Calculated properties

B2 CuSc (Pm-3m) / rVV10 / heat of formation: -0.3 eV/atom
rock salt KF / r²SCAN, Reuss's bound at 300 K / compression modulus: 31 GPa [experiment: bulk modulus 30.5 GPa (NaCl structure, 298 K, adiabatic)]
AuAgTe<sub>4</sub> (P2/c) / OFR2 / compression modulus: 35 GPa [experiment: bulk modulus 41.1 GPa (low-pressure monoclinic P2/c, single crystal, 300 K, high-pressure XRD)]
B2 AuSc / r²SCANh / heat of formation: -0.9 eV/atom [experiment: formation enthalpy -152 kJ/mol]
Nb<sub>2</sub>K<sub>4</sub>S<sub>11</sub> (Pca2<sub>1</sub>), on the r2SCAN+rVV10 structure / G0W0@HSE06 / computed E<sub>g</sub>: 3.1 eV
chalcostibite CuSbS<sub>2</sub>, on the r2SCAN+rVV10 structure / PBEsol with ACBN0's U's / computed E<sub>g</sub>: 1.1 eV [experiment: band gap 1.5 eV]
cotunnite-type PbBr<sub>2</sub> / SCAN / heat of formation: -1.0 eV/atom [experiment: formation enthalpy -279 kJ/mol (298 K)]
A15 AuTi<sub>3</sub> / r²SCAN-L / heat of formation: -0.3 eV/atom
β-AgI (P63mc) / vdW-DF2 / elastic stiffness constant C<sub>33</sub>: 32.5 GPa / elastic stiffness constant C<sub>44</sub>: 3.2 GPa / elastic stiffness constant C<sub>66</sub>: 3.6 GPa [experiment: C33 35.4 GPa (wurtzite, 298 K), C44 3.7 GPa (wurtzite, 298 K), C66 3.99 GPa (wurtzite, 298 K)]
sperrylite (PtAs<sub>2</sub>) / HSE06+D3 / volume per atom: 17 A^3/atom [experiment: volume 17.71 Å³/atom (diffraction)]
AgGaTe2 (I-42d) / HSE06 / unit cell dimension a: 6.380 Å / lattice parameter c: 12.142 Å [experiment: a = 6.288, c = 11.949 Å (chalcopyrite)]
MgCu2-type Fe<sub>2</sub>Zr / RPBE / elastic stiffness constant C<sub>33</sub>: 212 GPa / elastic stiffness constant C<sub>44</sub>: 83.3 GPa / elastic stiffness constant C<sub>66</sub>: 83.3 GPa
MnP-type CoP / optB88-vdW / spin moment at the Co site: 0.00 Bohr magnetons
Pb<sub>3</sub>Y<sub>5</sub> (P6<sub>3</sub>/mcm) / HSEsol / volume per atom: 28 A^3/atom
MgCu2-type Ni<sub>2</sub>Sc / optB88-vdW / volume per atom: 14 A^3/atom [experiment: volume 13.72 Å³/atom (diffraction)]
hexagonal AlCe<sub>3</sub> / r²SCANh / spin moment at the Ce site: 1.24 Bohr magnetons
InBiBa<sub>2</sub>S<sub>5</sub> (Cmc2<sub>1</sub>) / PBEsol / computed E<sub>g</sub>^dir: 1.76 eV
rock-salt NbC (Fm-3m) / MS2 (remark: the same as without the splitting, since it is a metal in MS2) / highest Γ-point phonon frequency including LO-TO splitting: 544 cm^-1
pyrochlore Hf<sub>2</sub>La<sub>2</sub>O<sub>7</sub> (Fd-3m) / PBEsol / volume per atom: 14 A^3/atom
hübnerite (manganese(II) tungstate) / PBE+D3, under hydrostatic pressure (remark: D3 may have made this false) / compression modulus: 131 GPa [experiment: bulk modulus 131 GPa (single crystal, high-pressure single-crystal diffraction of Macavei and Schulz)]
L12 LuPt3 (Pm-3m) / HSE06+D3 / volume per atom: 16 A^3/atom [experiment: volume 16.33 Å³/atom (diffraction)]
CdCeCsSe<sub>3</sub> (Cmcm) / r²SCAN+rVV10 / unit cell dimension a: 4.396 Å / b-axis lattice constant: 15.705 Å / lattice parameter c: 11.422 Å [experiment: a = 4.388, b = 15.758, c = 11.424 Å (153 K, diffraction, on the paper's own axes)]
Ga<sub>2</sub>SrS<sub>4</sub> (Fddd) / rVV10 / computed E<sub>g</sub>^dir: 2.61 eV
Ga<sub>4</sub>Mn (Im-3m) / LAK (remark: in its own antiferromagnetic order) / net magnetization: 0.0 μB/atom
Co<sub>3</sub>LuB<sub>2</sub> (P6/mmm) / r²SCAN+D4 / heat of formation: -0.5 eV/atom
Sn<sub>2</sub>Hg<sub>3</sub>K<sub>2</sub>S<sub>8</sub> (Aea2) / LAK / volume per atom: 29 A^3/atom [experiment: volume 27.20 Å³/atom (293 K, diffraction)]
Hf<sub>3</sub>Si<sub>2</sub> (P4/mbm) / rev-vdW-DF2 / unit cell dimension a: 7.010 Å / lattice parameter c: 3.633 Å [experiment: a = 7, c = 3.671 Å (U3Si2 type)]
orthorhombic BaBr<sub>2</sub> (Pnma) / HSEsol / computed E<sub>g</sub>: 5.3 eV
ζ-Fe2N-type V<sub>2</sub>C / r2SCAN / volume per atom: 11 A^3/atom [experiment: volume 10.99 Å³/atom (diffraction)]
hcp Cd / revTPSS / unit cell dimension a: 2.962 Å / lattice parameter c: 5.472 Å [experiment: a = 2.979, c = 5.618 Å (HCP)]
alpha-ZrSi (Pnma) / HSE06 / heat of formation: -1.0 eV/atom [experiment: formation enthalpy -35.3 kcal/mol (B27, 298 K)]
laurite (RuS<sub>2</sub>) / PBEsol / heat of formation: -0.7 eV/atom [experiment: formation enthalpy -47 kcal/mol, or -0.679 eV/atom (298 K)]